When CoTi (Pm-3m) is measured, the shear modulus is 54 GPa, the Young's modulus is 143 GPa and the C11 is 203 GPa (rectangular parallelepiped resonance).
Task: estimate the DFT (PBE) result for B2 CoTi.
Answer: N(E) within ~0.2 eV of E$_F$ 0.893 states/eV per atom, mean carrier speed at the Fermi energy 3.474 10⁵ m/s, spin polarization ratio near the Fermi energy 44.05 %, shear modulus (VRH average) 68.95 GPa, Young's modulus (Voigt–Reuss–Hill average) 181.7 GPa and single-crystal elastic constant C11 259.1 GPa

As measured, GaSe (P-6m2) has a smallest direct gap of 2.13 eV (10 K, quoted from Cingolani 1988).
Task: estimate the GW (G0W0 from PBE) result for epsilon-GaSe.
Answer: theoretical E$_g$ (direct) 1.648 eV

Task: estimate the DFT (PBEsol) result for ordered Al$_{0.25}$Ga$_{0.75}$N (P3m1) (-1.5% uniaxial deformation along [11$\bar{2}$0]).
Answer: lattice parameter a 3.164 Å, c-axis lattice parameter 10.31 Å, density 5.483 g/cc, nearest-neighbor distance averaged over all atoms 1.919 Å, minimum distance from Ga to its nearest neighbors 1.930 Å and d$_{max}$ from Ga to its first coordination shell 1.958 Å

In experiments on NiSe (phase not stated), the formation enthalpy is -14.7 kcal/mol (precipitated).
Q: What does DFT-LDA give for NiSe (P4/nmm) (remark: doubtful: it includes the strain energy of another functional's geometry)?
A: The enthalpy of formation is -0.2 eV per atom.

Task: estimate the LDA (VWN) result for GeSb2Se4 (R-3m).
Answer: N(E) within ~0.2 eV of E$_F$ 0.343 states/eV per atom

Task: estimate the GFN1-xTB (tight binding) result for a sheet of ZrSSe.
Answer: theoretical E$_g$ (direct) 0.773 eV

Task: estimate the DFT (PBE) result for InB$_4$N$_4$P (R3m).
Answer: N(E) within ~0.2 eV of E$_F$ 0.123 states/eV per atom

Q: What does PBEsol0 give for lead-tin yellow type I (Pb$_2$SnO$_4$) (P4$_2$/mbc) (under biaxial strain of +2.4% in the (100) plane, other dimensions fixed)?
A: The theoretical E$_g$ (direct) is 3.766 eV.

Q: What does PBE+D3(BJ) give for ordered W$_{0.75}$Mo$_{0.25}$Te$_2$ (Pm) (+2.25% uniaxial deformation along [001])?
A: The N(E) within ~0.4 eV of E$_F$ is 0.302 states/eV per atom, the strain energy is 1.241 meV per atom and the axial stress under uniaxial loading (tensile positive) is 0.572 GPa.

Q: What does DFT (PBE) give for Ge3Si3N8 (Pm) (+1.5% uniaxial strain along [100])?
A: The d$_{max}$ from Si to its first coordination shell is 1.785 Å and the avg. transverse strain ε$_T$ is -0.415 %.

Task: estimate the DFT (PBEsol) result for Y2Pd2Pb (P4/mbm).
Answer: theoretical band gap 0.0 eV

Q: What does GLLB-SC give for Mg$_2$PBr (P$\bar{6}$m2) (strained +3% in shear between [1$\bar{1}$00] and [11$\bar{2}$0])?
A: The theoretical band gap is 2.8 eV.

Task: estimate the DFT (PBEsol) result for CuZr (Cm) (ε$_{biax}$ = -3% in the (010) plane).
Answer: N(E) within ~0.2 eV of E$_F$ 1.024 states/eV per atom, strain energy 18.94 meV per atom and average in-plane stress (σ$_{xx}$ + σ$_{yy}$)/2 (tensile > 0) -6.135 GPa

Experimentally, unstrained FeNi (P4/mmm) has a volume of 11.49 Å³/atom (diffraction).
Q: What does EAM (force field) give for L10 FeNi (-3% uniaxial deformation along [110])?
A: The atomic volume is 10 Å³/atom.

As measured, AlPO4 (berlinite, P3121) has a formation enthalpy of -1733.9 kJ/mol, or -2.9951 eV/atom (single crystal, 298 K).
Q: What does DFT (PBEsol) give for AlPO$_4$ (P2$_1$) (remark: doubtful: it includes the strain energy of another functional's geometry)?
A: The enthalpy of formation is -2.7 eV per atom.

Task: estimate the DFT (PBE) result for NiPdRh$_4$S$_8$ (F$\bar{4}$3m) (under biaxial strain of +2.4% in the (001) plane, other dimensions fixed).
Answer: nearest-neighbor distance averaged over all atoms 2.351 Å, minimum distance from Rh to its nearest neighbors 2.388 Å and d$_{max}$ from Rh to its first coordination shell 2.431 Å

Task: estimate the PBE+U result for NiSn$_2$O$_5$ (Cmcm).
Answer: lattice parameter a 4.041 Å, lattice constant b 10.38 Å and c-axis lattice parameter 10.23 Å

Task: estimate the rev-vdW-DF2 result for Ta$_2$Nb$_4$C$_3$ (P$\bar{3}$m1) (+0.75% uniaxial deformation along [1$\bar{1}$00]) (remark: doubtful).
Answer: N(E) within ~0.2 eV of E$_F$ 0.367 states/eV per atom

Task: estimate the DFT (PBEsol) result for YPtGa (P$\bar{6}$2m).
Answer: N(E) within ~0.2 eV of E$_F$ 0.675 states/eV per atom

Q: What does Tersoff (force field) give for wurtzite ZnO (P63mc) (+1% uniaxial strain along [11-20])?
A: The wavenumber of the lowest-lying optical phonon at the Brillouin zone centre (negative if imaginary) is 129.0 cm^-1.

Task: estimate the DFT (PBE) result for Sr2HfSnO6 (I4/m).
Answer: atomic volume 14 Å³/atom

Q: What does GFN1-xTB (tight binding) give for ordered Ge$_{0.125}$Si$_{0.875}$ (Pmm2) (P = 4 GPa)?
A: The atomic volume is 21 Å³/atom.

Q: What does SevenNet-l3i5 (machine-learned potential) give for CoPt$_3$Ge$_4$ (Pm) (ε$_{biax}$ = +0.75% in the (001) plane)?
A: The atomic volume is 16 Å³/atom.

Q: What does DFT-LDA give for ordered Si$_{2.5}$Ge$_{0.5}$N$_4$ (Pm) (ε$_{biax}$ = +3% in the (001) plane)?
A: The electron band mass is 0.50 m₀.

Task: estimate the DFT (PBEsol) result for ordered Mg$_{0.5}$Cd$_{0.5}$SnP$_2$ (I$\bar{4}$) (ε$_{biax}$ = +1% in the (001) plane).
Answer: lattice parameter a 5.948 Å, c-axis lattice parameter 11.36 Å, density 4.114 g/cc, nearest-neighbor distance averaged over all atoms 2.529 Å, minimum distance from Cd to its nearest neighbors 2.567 Å and d$_{max}$ from Cd to its first coordination shell 2.567 Å

Task: estimate the DFT (PBE) result for LaNi$_4$As$_2$ (P4$_2$/mnm).
Answer: max. atomic spin moment m$_s$ 0.000 Bohr magnetons

Q: What does DFT (PBEsol) give for HfMoPt$_8$ (P$\bar{1}$) (-1.2% uniaxial deformation along [001])?
A: The N(E) within ~0.2 eV of E$_F$ is 1.024 states/eV per atom, the strain energy is 2.081 meV per atom and the axial stress under uniaxial loading (tensile positive) is -3.660 GPa.

Q: What does PET-OMat-S (machine-learned potential) give for a sheet of MoS2 (+3% uniaxial strain along a shortest lattice vector)?
A: The wavenumber of the lowest-lying optical phonon at the Brillouin zone centre (negative if imaginary) is 271.6 cm^-1.

Q: What does SevenNet-0 (machine-learned potential) give for Ta2O5 (Pmmn) (-1.2% biaxial strain in the (001) plane)?
A: The strain energy is 5.529 meV per atom and the average in-plane stress (σ$_{xx}$ + σ$_{yy}$)/2 (tensile > 0) is -5.262 GPa.

As measured, unstrained CaF2 (fluorite, Fm-3m) has a highest zone-centre phonon of 320 cm⁻¹ (Raman spectroscopy).
Task: estimate the r2SCAN meta-GGA result for α-CaF$_2$ (strained +4.5% in shear between [001] and [110]) (remark: without LO-TO splitting).
Answer: highest-frequency Γ mode without LO–TO splitting 334 cm^-1

As measured, NbN (P63/mmc) has a = 2.968, c = 5.549 Å (δ', anti-NiAs type, 298 K). As measured, NbN (phase not stated) has a density of 8.4 g/cm³ (298 K).
Task: estimate the r2SCAN meta-GGA result for delta′-NbN (P6$_3$/mmc) (relaxed from P63/mmc).
Answer: lattice parameter a 2.969 Å, c-axis lattice parameter 5.582 Å, density 8.332 g/cc, nearest-neighbor distance averaged over all atoms 2.210 Å and shortest interatomic distance involving Nb 2.210 Å

Q: What does DFT (PBEsol) give for HfTaPd$_2$Si$_4$ (Pm)?
A: The N(E) within ~0.2 eV of E$_F$ is 0.314 states/eV per atom.